First-principles data

Task: estimate the PET-MAD-S 1.6+D3(BJ) (machine-learned potential) result for Al4TeSe2S (R3m).
Answer: volume 25.4 Å³/atom

Q: What does GGA-PBEsol give for KLaHf2O6 (I-42m)?
A: The volume is 13.5 Å³/atom.

Task: estimate the GGA-PBEsol result for ScTi3O4 (Cmmm).
Answer: density 5.381 g/cm³, mean distance to the nearest neighbour 2.129 Å, lattice constant a 6.021 Å, lattice constant b 8.545 Å, lattice constant c 3.030 Å and mean distance from the O site to its 6 nearest neighbours 2.136 Å

Q: What does r²SCAN give for a free-standing 2D crystal of ordered Hf0.5Ti0.5S3 (both in-plane lattice constants changed by +1%) (remark: doubtful)?
A: The electron affinity is 5.18 eV.

Task: estimate the PET-OMat-S (machine-learned potential) result for Y3Sc3InN7 (R3m) (-1.5% axial strain in the [0001] direction).
Answer: energy relative to the unstrained cell 2.858 meV/atom and uniaxial stress, positive in tension -4.569 GPa

Task: estimate the GGA-PBEsol result for thorium hexaboride (Pm-3m).
Answer: volume 9.7 Å³/atom
In experiments on it, the volume is 9.80 Å³/atom (diffraction).

Task: estimate the WC result for La2FeScO6 (R-3).
Answer: magnetic moment 0.49 μB/atom

Q: What does GGA-PBEsol give for W5Mo2N7 (P-6m2) (+1% axial strain in the [0001] direction)?
A: The volume is 10.1 Å³/atom.

Task: estimate the rev-vdW-DF2 result for ordered Sc0.75In0.25N (P-43m).
Answer: calculated smallest direct gap 2.141 eV

Q: What does r²SCAN give for Cr2WMoN4 (Pmm2) (+1.5% biaxial strain in the (001) plane)?
A: The magnetic moment is 0.47 μB/atom.

Task: estimate the r²SCAN+rVV10 result for Sn3Bi2 (Pn-3m) (pressure: 2 GPa) (remark: doubtful: the k-mesh, or the interpolation on it, may be too coarse).
Answer: density of states within about 0.2 eV of the Fermi level 0.298 states/eV per atom

Task: estimate the PET-MAD-S 1.6 (machine-learned potential) result for Mg5CdO6 (C2/m) (-0.75% (001) biaxial strain).
Answer: volume 9.8 Å³/atom

Q: What does rigid-ion Morse (force field) give for MgZn3O4 (Amm2) (-2% uniaxial strain along [010])?
A: The volume is 12.1 Å³/atom.

Q: What does MACE-MPA-0 (machine-learned potential) give for Rh2NiAgAl12 (I4/mmm) (pressure: 2 GPa)?
A: The volume is 15.1 Å³/atom.

Task: estimate the PBE+D3 result for Ag2CO3 (P21/m) (+2.4% shear strain between [100] and [010]).
Answer: energy relative to the unstrained cell 0.183 meV/atom and shear stress 0.182 GPa

Q: What does GGA-PBEsol give for lutetium orthoniobate (P2_1)?
A: The lowest optical phonon at the zone centre (negative if imaginary) is 114.5 cm⁻¹.

Task: estimate the r²SCAN result for BaAl2HfO6 (R32).
Answer: hole mass (harmonic mean over directions) 1.080 m_e

Q: What does GGA-PBEsol give for chalcopyrite zinc silicon diarsenide (ε_biax = -3% in the (001) plane, all other strains zero)?
A: The lowest optical phonon at the zone centre (negative if imaginary) is 62.64 cm⁻¹.

Q: What does GGA-PBEsol give for tetragonal copper cadmium germanium selenide (-3.6% (001) biaxial strain) (remark: doubtful)?
A: The mean in-plane stress, positive in tension is -2.804 GPa.

Q: What does r²SCAN+D3(BJ) give for InGaAl2O6 (R3) (+1% uniaxial strain along [0001])?
A: The volume is 9.7 Å³/atom.

Task: estimate the r²SCAN+D3(BJ) result for ordered GaTe0.5Se0.5 (P6_3mc).
Answer: volume 27.4 Å³/atom

Q: What does PBE0 give for Ba3HfSn2O9 (P4/mmm)?
A: The calculated smallest direct gap is 3.746 eV.

Task: estimate the LDA result for Ge8SSe4Te3 (Pm) (+4.5% uniaxial strain along [010]).
Answer: hole mass (harmonic mean over directions) 0.417 m_e

Task: estimate the PET-OMat-S (machine-learned potential) result for ordered ZnSn0.5Ge0.5N2 (Pc) (+2% axial strain in the [100] direction).
Answer: energy relative to the unstrained cell 4.014 meV/atom and uniaxial stress, positive in tension 4.989 GPa